Within r2SCAN+SOC, orthorhombic Hf$_{4}$TiMo [Amm2] (at 2 GPa) is found to have an electronic density of states near the Fermi level (within about 0.2 eV) of 1.050 states/eV per atom.
tetragonal MnIr$_{2}$Zn [P4/mmm] was studied in PBEsol+SOC (remark: not the ground state), where its electronic density of states near the Fermi level (within about 0.2 eV) equals 0.798 states/eV per atom, its maximum atom-resolved spin moment equals 0.788 μB and its max. abs. orbital moment on a single atom equals 0.029 μB.
Au2CuIn [P4/mmm] was studied in HISS, where its electronic density of states near the Fermi level (within about 0.2 eV) equals 0.216 states/eV per atom and its mean Fermi velocity ⟨v$_{F}$⟩ equals 14.36 10⁵ m/s.
tetragonal CaCoPdGe$_{2}$ [I$\bar{4}$m2] was studied in PBEsol, where its electronic density of states near the Fermi level (within about 0.2 eV) equals 0.597 states/eV per atom, its near-E$_{F}$ spin polarization equals 10.30 %, its Hill-averaged shear modulus G$_{H}$ equals 44.77 GPa, its Hill Young's modulus E$_{H}$ equals 116.6 GPa, its C$_{11}$ equals 147.4 GPa and its C$_{12}$ equals 51.71 GPa.
Measurements on FePd3 (Pm-3m) find an ordered moment of 3 μB (for Fe, neutron diffraction). L12 FePd$_{3}$ was studied in HSEsol, where its electronic density of states near the Fermi level (within about 0.2 eV) equals 0.321 states/eV per atom, its near-E$_{F}$ spin polarization equals -52.27 % and its maximum atom-resolved spin moment equals 3.820 μB.
Ti2CSi [P63/mmc] was studied in vdW-DF-cx (remark: doubtful), where its electronic density of states near the Fermi level (within about 0.2 eV) equals 0.372 states/eV per atom.
Within LDA, a sheet of CuCl2 (-1.2% uniaxial strain in its plane, at right angles to a shortest lattice vector) is found to have an electronic density of states near the Fermi level (within about 0.2 eV) of 1.048 states/eV per atom and a maximum atom-resolved spin moment of 0.000 μB.
Within SG4, monoclinic TaPt$_{6}$Ni$_{2}$ [C2/m] is found to have an electronic density of states near the Fermi level (within about 0.2 eV) of 0.964 states/eV per atom.
Within PBEsol+SOC, hexagonal BaCo$_{2}$Ge [P6$_{3}$/mmc] is found to have an electronic density of states near the Fermi level (within about 0.2 eV) of 1.329 states/eV per atom, a maximum atom-resolved spin moment of 1.149 μB and a max. abs. orbital moment on a single atom of 0.048 μB.
Within PBEsol, C40 niobium disilicide (+3% biaxial strain in the (10-10) plane, other dimensions held) is found to have an electronic density of states near the Fermi level (within about 0.2 eV) of 0.427 states/eV per atom, an E$_{strain}$ of 36.90 meV atom⁻¹ and a mean in-plane normal stress in the tension-positive convention of 12.98 GPa.
Within r2SCAN+rVV10, a 2D form of PdNb$_{2}$Te$_{6}$ is found to have an electronic density of states near the Fermi level (within about 0.2 eV) of 0.252 states/eV per atom.
Ti3Mo3CN2 [P31m] was studied in r2SCAN, where its electronic density of states near the Fermi level (within about 0.2 eV) equals 0.390 states/eV per atom.
Within r2SCAN+SOC, orthorhombic TiMnPdCd [Pmmm] (+1.5% biaxial strain in the (010) plane) (remark: doubtful) is found to have an electronic density of states near the Fermi level (within about 0.2 eV) of 0.684 states/eV per atom, a maximum atom-resolved spin moment of 3.404 μB and a max. abs. orbital moment on a single atom of 0.019 μB.
Measurements on unstrained InSb (F-43m) find a shear modulus of 23 GPa (isotropic average) and a longitudinal speed of sound of 3.59 km/s (293 K). Measurements on unstrained InSb (sphalerite, F-43m) find a Poisson's ratio of 0.27. Measurements on unstrained InSb (zincblende, F-43m) find a Young's modulus of 61.9 GPa (isotropic polycrystal average). Within vdW-DF-C09, InSb [R3m] (on the lattice of BiSb) is found to have an electronic density of states near the Fermi level (within about 0.2 eV) of 0.752 states/eV per atom, a mean Fermi velocity ⟨v$_{F}$⟩ of 8.631 10⁵ m/s, a Hill-averaged shear modulus G$_{H}$ of 11.08 GPa, a Hill Young's modulus E$_{H}$ of 28.26 GPa, a Poisson's ratio (Voigt–Reuss–Hill average) of 0.275 and a polycrystalline longitudinal sound velocity of 2.453 km/s.
orthorhombic TiSiGe [Fdd2] (+3% uniaxial strain along [100]) was studied in LDA, where its electronic density of states near the Fermi level (within about 0.2 eV) equals 0.336 states/eV per atom and its uniaxial stress (tension positive) equals 7.125 GPa.
Within PBEsol, Ca3LaSe4 [Cmmm] (-2.25% uniaxial strain along [010]) is found to have an electronic density of states near the Fermi level (within about 0.2 eV) of 0.257 states/eV per atom, an E$_{strain}$ of 6.101 meV atom⁻¹ and a uniaxial stress (tension positive) of -3.371 GPa.
Within PBEsol, Pb2Hg2STe3 [C2/m] is found to have an electronic density of states near the Fermi level (within about 0.2 eV) of 0.320 states/eV per atom.
A 2D form of Ti$_{2}$SSe$_{3}$ was studied in PBEsol, where its electronic density of states near the Fermi level (within about 0.2 eV) equals 0.280 states/eV per atom.
orthorhombic Cu$_{6}$SiGe [Pmm2] was studied in r2SCAN, where its electronic density of states near the Fermi level (within about 0.2 eV) equals 0.261 states/eV per atom.
Within LDA+SOC, tetragonal Sc$_{3}$Pt$_{2}$In [P4/mmm] is found to have an electronic density of states near the Fermi level (within about 0.2 eV) of 0.726 states/eV per atom.
Within r2SCAN, SrMoPO2 [P4/mmm] is found to have an electronic density of states near the Fermi level (within about 0.2 eV) of 0.306 states/eV per atom.
tetragonal Sc$_{4}$Sb$_{2}$PSe [P4/mmm] was studied in r2SCAN+rVV10, where its electronic density of states near the Fermi level (within about 0.2 eV) equals 0.262 states/eV per atom.
Ni2AuZn [P4/mmm] (at 7.5 GPa) was studied in LDA (VWN), where its electronic density of states near the Fermi level (within about 0.2 eV) equals 1.100 states/eV per atom, its mean Fermi velocity ⟨v$_{F}$⟩ equals 2.555 10⁵ m/s and its maximum atom-resolved spin moment equals 0.000 μB.
Within PBEsol, rhombohedral Ga$_{2}$Al$_{2}$N$_{3}$P [R3m] (+0.5% biaxial strain in the (0001) plane) is found to have an electronic density of states near the Fermi level (within about 0.2 eV) of 0.108 states/eV per atom, an E$_{strain}$ of 0.397 meV atom⁻¹ and a mean in-plane normal stress in the tension-positive convention of 1.196 GPa.
cubic Ru$_{3}$As [Pm$\bar{3}$n] was studied in PBEsol, where its electronic density of states near the Fermi level (within about 0.2 eV) equals 1.664 states/eV per atom.
Within LDA, Nb5MoCo4 [P4/mmm] (-1.5% biaxial strain in the (001) plane) is found to have an electronic density of states near the Fermi level (within about 0.2 eV) of 1.201 states/eV per atom.
Within optB88-vdW, tetragonal TaTcIrGa [P4$_{2}$/mmc] (on the lattice of TaTcIrAl) is found to have an electronic density of states near the Fermi level (within about 0.2 eV) of 0.152 states/eV per atom.
Within HSE12s, cubic YSn$_{3}$ is found to have an electronic density of states near the Fermi level (within about 0.2 eV) of 0.420 states/eV per atom and a mean Fermi velocity ⟨v$_{F}$⟩ of 7.923 10⁵ m/s.
Within LDA, hexagonal YNi$_{2}$Ga [P6$_{3}$/mmc] is found to have an electronic density of states near the Fermi level (within about 0.2 eV) of 0.559 states/eV per atom.
tetragonal Mg$_{3}$LaHf$_{2}$ [P4/mmm] was studied in HSE06 (remark: doubtful: it relaxed to a cell whose proportions differ from the given one's by over 8%), where its electronic density of states near the Fermi level (within about 0.2 eV) equals 0.648 states/eV per atom, its C$_{11}$ equals 88.11 GPa, its C$_{12}$ equals 27.48 GPa, its C$_{13}$ equals 55.53 GPa, its C$_{33}$ equals 53.43 GPa and its C$_{44}$ equals 50.43 GPa.
Within MS-B86bl, La2MnCuSi4 [Amm2] is found to have an electronic density of states near the Fermi level (within about 0.2 eV) of 0.439 states/eV per atom, a near-E$_{F}$ spin polarization of -33.84 % and a maximum atom-resolved spin moment of 2.555 μB.
cubic ZrIrCuIn [F$\bar{4}$3m] was studied in HSE06, where its electronic density of states near the Fermi level (within about 0.2 eV) equals 0.563 states/eV per atom and its mean Fermi velocity ⟨v$_{F}$⟩ equals 4.683 10⁵ m/s.